Computed values

Calculations on orthorhombic Pd9AlIn2 in Immm (+2.4% (001) biaxial strain, out-of-plane dimension fixed) with GGA-PBEsol (remark: without LO-TO splitting) yield a highest optical phonon frequency at Γ of 225 cm⁻¹.
Calculations on orthorhombic Hf2CrN3 in Immm with GGA-PBEsol yield a total magnetic moment per atom of 0.36 μB per atom.
Calculations on tetragonal InAl2P3 in I-4m2 with GGA-PBEsol (remark: without LO-TO splitting) yield a highest optical phonon frequency at Γ of 428 cm⁻¹.
Calculations on tetragonal BaRuAs in P4/nmm with AM05 (remark: doubtful: it relaxed to a cell whose proportions differ from the given one's by over 8%; without LO-TO splitting) yield a highest optical phonon frequency at Γ of 264 cm⁻¹.
With GGA-PBEsol, we obtain for orthorhombic Nb3VSn2 in Amm2 (at the lattice parameters of HfNb3Sn2) a near-Fermi-level density of states (DOS, window half-width ≈ 0.2 eV) of 0.587 states/eV per atom.
Calculations on rhombohedral Ca2Rh3Pd in R-3m with MGGAC yield a near-Fermi-level density of states (DOS, window half-width ≈ 0.2 eV) of 0.759 states/eV per atom.
With optB86b-vdW, we obtain for TiVC in I41md a V/N of 11.8 Å³ per atom.
Measurements on unstrained TmBi2O4Br (P4/mmm) find a = 3.853, c = 9.137 Å (diffraction). Calculations on tetragonal TmBi2O4Br in P4/mmm (-1.5% (001) biaxial strain) with GGA-PBEsol yield an a of 3.788 angstrom, a cell parameter along the c axis of 9.219 angstrom, a volumetric mass density of 9.176 g/cm3, a mean nearest-neighbour (NN) spacing of 2.377 angstrom, a min. O–1NN distance of 2.214 angstrom and a longest O bond length in the first coordination shell of 2.337 angstrom.
With MACE-MPA-0 (machine-learned potential), we obtain for tetragonal HfO2 in P42/nmc (+3% uniaxial strain parallel to [001]) a strain energy of 7.167 meV/atom and a uniaxial normal stress (compression negative) of 6.420 GPa.
Calculations on monoclinic SnFBr in C2/m (at p = 8 GPa) with LDA yield a lowest zone-centre optic mode frequency (negative when imaginary) of 53.51 cm⁻¹.
Calculations on Mo2IrSi3 in P4/mmm with MS2 yield a near-Fermi-level density of states (DOS, window half-width ≈ 0.2 eV) of 0.610 states/eV per atom.
With GGA-PBEsol, we obtain for orthorhombic Ta2NbWRu2 in Cmmm (remark: without LO-TO splitting) a highest optical phonon frequency at Γ of 241 cm⁻¹.
Calculations on trigonal Hf3SSe4Te in P3m1 (-0.5% uniaxial strain parallel to [11-20]) with HSE06+D3(BJ) yield a V/N of 23.9 Å³ per atom.
Calculations on tetragonal Rb2SCl4I2 in I4/mmm with r²SCAN+D4 (remark: doubtful) yield an electron band mass of 0.17 m₀.
With r²SCAN, we obtain for tetragonal Al7PSb6 in I-4m2 a formation energy from the elements of -0.30 eV atom⁻¹.
With GGA-PBEsol, we obtain for orthorhombic Ca2NiAuIn4 in Amm2 a near-Fermi-level density of states (DOS, window half-width ≈ 0.4 eV) of 0.411 states/eV per atom, a modulus of rigidity (Hill average) of 32.72 GPa, a Hill Young's modulus EH of 84.17 GPa, a largest normal-mode wavenumber at the simulation cell's Brillouin-zone center of 191.8 cm⁻¹, an enthalpy of mixing ΔH_mix from the Cmcm end members CaNiIn2 and CaAuIn2 of 7.446 meV/atom and a Poisson's ratio νH in the Hill approximation of 0.286.